Computed values

DFT (PBEsol) run on Mo1 Ti1 in Cmmm, No. 65, ε_biax = -0.5% in the (001) plane finished: calculated energy gap = 0.00 eV
HSE06@PBE run on N8 Si3 Zr3 in R3, No. 146, at the lattice parameters of Ge3Si3N8 finished: calculated energy gap = 2.97 eV
DFT (PBEsol) run on Cu1 Pd1 Sn2 in Pnnm, No. 58, at the lattice parameters of AuCuSn2 finished: calculated energy gap = 0.00 eV
PW91 run on KLaHf2O6 in Amm2, at 8 GPa finished: calculated energy gap = 3.61 eV
rev-vdW-DF2 run on Cu1 Ge2 O6 Zn3 in P4mm, No. 99, at the lattice parameters of CuGe2Sn3O6 finished: calculated energy gap = 0.00 eV
DFT (PBE) run on Al4 B1 Ga1 N6 in P3m1, No. 156 finished: calculated energy gap = 3.42 eV
DFT (PBEsol) run on B1 In1 Sb2 in P-4m2, No. 115, +1.5% strain applied along the [001] axis finished: calculated energy gap = 0.00 eV
DFT (PBEsol) run on B1 C5 Hf3 Ta3 in Cm, No. 8 finished: calculated energy gap = 0.00 eV
BLYP run on Li2TaNbO6 in I4mm, +1.5% biaxial strain in the (001) plane, other dimensions held finished: calculated energy gap = 1.88 eV
HSE06@PBE run on Al2 La1 O6 Y1 in R32, No. 155 finished: calculated energy gap = 6.68 eV
HSE06 hybrid DFT run on ordered Si0.125Ge0.875 in P-43m, No. 215 finished: calculated energy gap = 0.69 eV
PBE0@PBE run on ordered W0.5Mo0.5Se2 in P-6m2, No. 187, biaxially strained by +2.4% in the (0001) plane, cell otherwise fixed (remark: doubtful: the step to a band edge, which was taken from another method's bands, may not hold here) finished: calculated energy gap = 1.87 eV; vs lab value: W0.5Mo0.5Se2 (monolayer, P63/mmc): optical gap = 1.57 eV (monolayer, 300 K, photoluminescence)
revTPSS run on ordered InTe0.5S0.5 in R-3m, No. 166, at 1 GPa finished: calculated energy gap = 0.00 eV
r2SCAN meta-GGA run on 2H-SiC in P63mc, started as wurtzite finished: calculated energy gap = 2.66 eV; vs lab value: band gap = 3.3 eV (2H, 298 K, indirect, approximate)
PBE+D3 run on Al1 As6 B5 in Amm2, No. 38 (remark: doubtful: so small a gap may close between the k-points) finished: calculated energy gap = 0.06 eV
HSE06@PBE run on Ge1 Hf1 O4 in Cmmm, No. 65, -0.75% strain applied along the [010] axis finished: calculated energy gap = 3.22 eV
DFT-LDA run on Al3 Au1 Hf2 in R-3m, No. 166, ε_biax = +2.4% in the (11-20) plane finished: calculated energy gap = 0.00 eV
HSE03 run on WS3 in P4/nmm finished: calculated energy gap = 0.00 eV
HSE06@PBE run on 1T-SnS2 finished: calculated energy gap = 2.06 eV; vs lab value: band gap = 2.22 eV (single crystal, n-type, grown by chlorine vapor transport)
mBJ run on GaBAs2 in P-4m2 finished: calculated energy gap = 1.08 eV
r2SCAN0 run on ordered Ge0.2Si0.8C in I-4m2, No. 119, at the lattice parameters of PbSi4C5 finished: calculated energy gap = 3.14 eV
DFT (PBE) run on Si2 Sr1 Y2 in P4mm, No. 99, +2% strain along [001], no Poisson relaxation (remark: doubtful: the gap is so narrow that the bands may be crossed or inverted) finished: calculated energy gap = 0.07 eV
GW (G0W0 from PBE) run on rutile HfO2 finished: calculated energy gap = 5.48 eV; vs lab value: HfO2 (phase not stated): band gap = 5.6 eV
DFT (PBE) run on Pd1 Si2 Ti1 in Pmn21, No. 31, +3% strain applied along the [100] axis finished: calculated energy gap = 0.00 eV
HSE06@PBE run on Cd3 Hg1 Mg2 Te6 in Cm, No. 8 finished: calculated energy gap = 1.48 eV
HSE06@PBE run on ordered CdS0.75Se0.25 in P3m1, No. 156 finished: calculated energy gap = 1.50 eV
B3LYP run on Br1 Cs3 I2 in I4/mmm, No. 139, ε_biax = -0.75% in the (001) plane finished: calculated energy gap = 5.37 eV
DFT (PBEsol) run on CaSc2Si2O8 in P-3c1, -2.4% biaxial strain in the (0001) plane finished: calculated energy gap = 4.64 eV
r2SCAN meta-GGA run on ordered PbS0.5Se0.5 in R-3m, No. 166 finished: calculated energy gap = 0.68 eV; vs lab value: PbS0.5Se0.5 (alloy, Fm-3m): band gap = 0.33 eV (300 K)
GW (G0W0 from LDA) run on ScCuS2 in P3m1, at 1.5 GPa finished: calculated energy gap = 1.86 eV; vs lab value: ScCuS2 (P3m1) at ambient pressure: band gap = 2.05 eV (powder, diffuse reflection spectroscopy)
DFT-LDA run on C3 Ge1 Si4 in Cm, No. 8 finished: calculated energy gap = 0.00 eV
DFT (PBE) run on Br2 La1 Zr1, 2D sheet, strained +2.4% along both in-plane axes finished: calculated energy gap = 0.00 eV